crystal, symmetry, method, volume [Å^3/atom], experimental value
Cs2AgCu2BeF10, Cm, r2SCAN+U, 15.9, -
BaCu3PSe5, P1, r²SCAN, 23.9, -
ZrSeF2, I4/mmm, r2SCAN+rVV10, 16.9, -
TiMoPt2, P21/m, r²SCAN, 15.4, -
Hf2WO7, P1, r2SCAN+rVV10, 11.9, -
CoScVS4, P4122, r2SCAN+rVV10, 18.6, -
Ni3PdP2, P-62m, r²SCAN, 11.7, -
CuNi4Se5, Cmc21, r2SCAN+rVV10, 16.7, -
Zn4InP5, P-1, r2SCAN+rVV10, 19.7, -
ScAlCO, R-3m, r²SCAN, 11.6, "volume 11.55 Å³/atom (293 K, diffraction)"
ZrO(NO3)2, Pbcn, r2SCAN+rVV10, 11.7, -
PrZrCl7, P21, r2SCAN+rVV10, 27.4, -
Ti3PtP2, Imm2, r2SCAN+rVV10, 14.4, -
ZrPdB, Pnma, r²SCAN, 14.0, -
YGaO2, P21/m, r²SCAN, 14.4, -
TiTcO4, P1, r2SCAN+U, 9.8, -